Crystal & Symmetry & Case & Theory & Remark & Result & measured \\
\hline
half-Heusler NbRuSb & F-43m & (111) surface & r²SCAN & may be polar & surface energy per unit area 1.98 J/m² & - \\
full-Heusler Fe2VSi & - & - & r²SCAN & - & mean atomic volume 11.2 Å^3/atom & volume = 11.15 Å³/atom (diffraction) \\
orthorhombic ordered PbZr0.2Ti0.8O3 & No. 35 & - & HSE06 & - & magnetic moment per atom 0.00 μB/atom & - \\
tetragonal Rb2ZnSnTe4 & No. 121 & - & HSE06 & - & calculated smallest direct band-gap energy E_g,dir 1.81 eV & - \\
tetragonal magnesium germanium phosphide & No. 122 & bands: hse06, direction: fastest, kelvin: 300, field: 100, length: 50, screening: 0.0169, height: 0.09 & ensemble Monte Carlo (on r2SCAN's valleys corrected by HSE06, with an input set by hand) & with an input chosen by hand & maximum of the electron velocity–field curve 0.50 10⁷ cm/s; field required for 90% of maximum electron velocity 43 kV/cm; drop in electron drift velocity from its peak to its value at twice the peak field 3 %; electron drift velocity v_d at E = 100 kV/cm 0.50 10⁷ cm/s; average electron energy at 100 kV/cm 0.099 eV; electron ⟨v⟩ over the first 50 nm travelled at F = 100 kV/cm 0.52 10⁷ cm/s & - \\
trigonal BaCa2MgSi2O8 & No. 147 & (0001) slab & r²SCAN & - & surface energy per unit area 1.07 J/m² & - \\
tetragonal Tl2Cd5Se8 & No. 119 & (112) slab & r2SCAN+rVV10 & - & surface energy per unit area 0.43 J/m² & - \\
tetragonal Ag2BeSiSe4 & No. 82 & - & r2SCAN+rVV10 & - & formation enthalpy -0.47 eV/atom & - \\